Calculated properties

tetragonal intermetallic TiNiCo₂ in P4/mmm was studied in DFT (r2SCAN) (remark: doubtful), where its second-order elastic constant C12 equals 172.8 GPa, its second-order elastic constant C13 equals 139.1 GPa, its second-order elastic constant C33 equals 226.1 GPa, its second-order elastic constant C44 equals 142.1 GPa, its maximum site-projected spin moment equals 1.326 Bohr magnetons and its Voigt-Reuss-Hill Poisson ratio ν_VRH equals 0.280.
tetragonal InSbS₂ in P4/mmm was studied in DFT (r2SCAN), where its second-order elastic constant C12 equals 51.08 GPa, its second-order elastic constant C44 equals 11.46 GPa and its polycrystalline longitudinal elastic wave velocity vl equals 4.053 km/s.
Within DFT (r2SCAN), AuCu3-type UPb₃ in Pm3̄m (remark: not the ground state; doubtful: the cell isn't fully relaxed) is found to have a second-order elastic constant C12 of 71.13 GPa, a second-order elastic constant C44 of 35.33 GPa, a maximum site-projected spin moment of 2.571 Bohr magnetons and a Voigt-Reuss-Hill Poisson ratio ν_VRH of 0.371. Experimentally, UPb3 (Pm-3m) has an ordered moment of 1.7 μB (AuCu3 type, for U, neutron diffraction or Mössbauer).
Within DFT (r2SCAN), TiFePd2 in I4/mmm (remark: doubtful) is found to have a second-order elastic constant C12 of 160.8 GPa, a second-order elastic constant C13 of 129.9 GPa, a second-order elastic constant C33 of 279.0 GPa, a second-order elastic constant C44 of 97.39 GPa, a maximum site-projected spin moment of 3.051 Bohr magnetons and a Voigt-Reuss-Hill Poisson ratio ν_VRH of 0.305.
cubic TiFeRhGe (titanium iron rhodium germanide) in F4̄3m (on the lattice of MnFeRhGe) was studied in DFT (r2SCAN), where its second-order elastic constant C12 equals 235.9 GPa, its second-order elastic constant C44 equals 116.2 GPa, its maximum site-projected spin moment equals 1.297 Bohr magnetons, its Voigt-Reuss-Hill Poisson ratio ν_VRH equals 0.383, its polycrystalline longitudinal elastic wave velocity vl equals 6.079 km/s and its shear sound speed (polycrystalline) equals 2.649 km/s.
Within DFT (LDA), FeCu2Ga in P4/mmm is found to have a second-order elastic constant C12 of 167.7 GPa, a second-order elastic constant C13 of 151.2 GPa, a second-order elastic constant C33 of 270.4 GPa, a second-order elastic constant C44 of 108.8 GPa, a maximum site-projected spin moment of 1.525 Bohr magnetons and a μ_orb of the most magnetic element of 0.034 Bohr magnetons.
Within DFT-PBEsol, Mn2NiGe in P4/mmm is found to have a second-order elastic constant C12 of 145.8 GPa, a second-order elastic constant C13 of 127.2 GPa, a second-order elastic constant C33 of 279.1 GPa, a second-order elastic constant C44 of 117.5 GPa, a maximum site-projected spin moment of 2.276 Bohr magnetons and an E_MCA (positive: easy axis, negative: easy plane) of 0.156 meV per atom.
MgMnIrPt in F-43m was studied in DFT (r2SCAN) (remark: not the ground state), where its second-order elastic constant C12 equals 141.0 GPa, its second-order elastic constant C44 equals 112.0 GPa, its maximum site-projected spin moment equals 3.963 Bohr magnetons, its Voigt-Reuss-Hill Poisson ratio ν_VRH equals 0.309, its polycrystalline longitudinal elastic wave velocity vl equals 4.475 km/s and its shear sound speed (polycrystalline) equals 2.354 km/s.
full-Heusler MnCo₂Al was studied in optB88-vdW, where its second-order elastic constant C12 equals 159.0 GPa, its second-order elastic constant C44 equals 148.0 GPa, its maximum site-projected spin moment equals 2.621 Bohr magnetons, its Voigt-Reuss-Hill Poisson ratio ν_VRH equals 0.281, its polycrystalline longitudinal elastic wave velocity vl equals 6.761 km/s and its shear sound speed (polycrystalline) equals 3.730 km/s.
NiPd2Co in I4/mmm was studied in DFT (LDA), where its second-order elastic constant C12 equals 184.3 GPa, its second-order elastic constant C13 equals 195.7 GPa, its second-order elastic constant C33 equals 310.9 GPa, its second-order elastic constant C44 equals 140.4 GPa, its maximum site-projected spin moment equals 1.883 Bohr magnetons and its E_MCA (positive: easy axis, negative: easy plane) equals 0.008 meV per atom.
Within DFT (r2SCAN), GdAu2Pb in Fm-3m is found to have a second-order elastic constant C12 of 83.53 GPa, a second-order elastic constant C44 of 34.05 GPa, a maximum site-projected spin moment of 7.094 Bohr magnetons and a Voigt-Reuss-Hill Poisson ratio ν_VRH of 0.407.
Within DFT (r2SCAN), rhombohedral La₂FeTe (lanthanum iron telluride) in R3̄m (on the lattice of La2GaTe) is found to have a second-order elastic constant C12 of 24.58 GPa, a second-order elastic constant C13 of 28.42 GPa, a second-order elastic constant C33 of 63.67 GPa, a second-order elastic constant C44 of 16.28 GPa, a maximum site-projected spin moment of 2.484 Bohr magnetons and a Voigt-Reuss-Hill Poisson ratio ν_VRH of 0.352.
Within DFT (r2SCAN), cubic intermetallic RhCoHgAl in F4̄3m (on the lattice of RhCoZnAl) is found to have a second-order elastic constant C12 of 312.9 GPa, a second-order elastic constant C44 of 114.0 GPa, a maximum site-projected spin moment of 0.630 Bohr magnetons, a Voigt-Reuss-Hill Poisson ratio ν_VRH of 0.400, a polycrystalline longitudinal elastic wave velocity vl of 5.761 km/s and a shear sound speed (polycrystalline) of 2.350 km/s.
Within DFT-PBEsol, Ag4InBi in F-43m is found to have a second-order elastic constant C12 of 78.34 GPa.
Within DFT-PBEsol, tetragonal intermetallic CoPt₂Cu in P4/mmm is found to have a second-order elastic constant C12 of 122.0 GPa, a second-order elastic constant C13 of 190.6 GPa, a second-order elastic constant C33 of 301.6 GPa, a second-order elastic constant C44 of 125.4 GPa, a maximum site-projected spin moment of 1.928 Bohr magnetons and a μ_orb of the most magnetic element of 0.055 Bohr magnetons.
Within DFT (r2SCAN), tetragonal intermetallic Sc₂CoGa in P4/mmm is found to have a second-order elastic constant C12 of 59.77 GPa, a second-order elastic constant C13 of 74.53 GPa, a second-order elastic constant C33 of 117.8 GPa, a second-order elastic constant C44 of 79.34 GPa, a maximum site-projected spin moment of 1.477 Bohr magnetons and a μ_orb of the most magnetic element of 0.044 Bohr magnetons.
Within DFT-PBEsol, Ni in Fm-3m is found to have a second-order elastic constant C12 of 182.4 GPa, a second-order elastic constant C44 of 148.4 GPa, a maximum site-projected spin moment of 0.653 Bohr magnetons, a Voigt-Reuss-Hill Poisson ratio ν_VRH of 0.295, a polycrystalline longitudinal elastic wave velocity vl of 6.276 km/s and a shear sound speed (polycrystalline) of 3.381 km/s. Experimentally, Ni (Fm-3m) has a C12 of 152 GPa (single crystal, 298 K), a C44 of 122 GPa (fcc, single crystal), an ordered moment of 0.62 μB (for Ni, neutron scattering), a Poisson's ratio of 0.31 (polycrystal, 295 K), a longitudinal speed of sound of 5.63 km/s (polycrystal, 293 K) and a transverse speed of sound of 3000 m/s (298 K).
cubic KFeO₃ (potassium iron oxide) in Pm3̄m was studied in hybrid DFT (HSE06) (remark: doubtful), where its second-order elastic constant C12 equals 63.20 GPa.
Within DFT-PBEsol, tetragonal Fe₂NiSi (iron nickel silicide) in P4/mmm is found to have a second-order elastic constant C12 of 253.8 GPa, a second-order elastic constant C13 of 163.8 GPa, a second-order elastic constant C33 of 334.0 GPa, a second-order elastic constant C44 of 120.6 GPa, a maximum site-projected spin moment of 2.021 Bohr magnetons and a Voigt-Reuss-Hill Poisson ratio ν_VRH of 0.376.
Mn2SbBi in R-3m (on the lattice of Sc2SbBi) was studied in DFT-PBEsol, where its second-order elastic constant C12 equals 17.72 GPa, its second-order elastic constant C13 equals 21.94 GPa, its second-order elastic constant C33 equals 46.15 GPa, its second-order elastic constant C44 equals 21.38 GPa, its maximum site-projected spin moment equals 4.114 Bohr magnetons and its Voigt-Reuss-Hill Poisson ratio ν_VRH equals 0.267.
rock-salt SrO in Fm-3m was studied in DFT (r2SCAN) (remark: doubtful), where its second-order elastic constant C12 equals 47.95 GPa, its Voigt-Reuss-Hill Poisson ratio ν_VRH equals 0.236 and its polycrystalline longitudinal elastic wave velocity vl equals 5.903 km/s. Measurements on it find a C12 of 43.5 GPa (rock salt, single crystal), a Poisson's ratio of 0.212 (300 K, Hill average of single-crystal elastic constants) and a longitudinal speed of sound of 5.817 km/s (rock salt, single crystal, 298 K, Hill average from single-crystal constants, ultrasonic pulse).
cubic VO₂ (vanadium oxide) in Fm3̄m was studied in vdW-DF2, where its second-order elastic constant C12 equals 93.03 GPa, its second-order elastic constant C44 equals 53.71 GPa, its maximum site-projected spin moment equals 1.104 Bohr magnetons, its Voigt-Reuss-Hill Poisson ratio ν_VRH equals 0.319, its polycrystalline longitudinal elastic wave velocity vl equals 8.636 km/s and its shear sound speed (polycrystalline) equals 4.457 km/s.
tetragonal FeAlGe (iron aluminum germanide) in I4mm was studied in DFT (r2SCAN), where its second-order elastic constant C12 equals 122.4 GPa, its second-order elastic constant C13 equals 106.6 GPa, its second-order elastic constant C33 equals 268.9 GPa, its second-order elastic constant C44 equals 127.3 GPa, its maximum site-projected spin moment equals 1.297 Bohr magnetons and its Voigt-Reuss-Hill Poisson ratio ν_VRH equals 0.253.
Within DFT (r2SCAN), cubic intermetallic FeRu₂Ga in Fm3̄m (at 6 GPa) is found to have a second-order elastic constant C12 of 211.9 GPa, a second-order elastic constant C44 of 166.3 GPa, a maximum site-projected spin moment of 2.967 Bohr magnetons, a Voigt-Reuss-Hill Poisson ratio ν_VRH of 0.297, a polycrystalline longitudinal elastic wave velocity vl of 6.415 km/s and a shear sound speed (polycrystalline) of 3.449 km/s.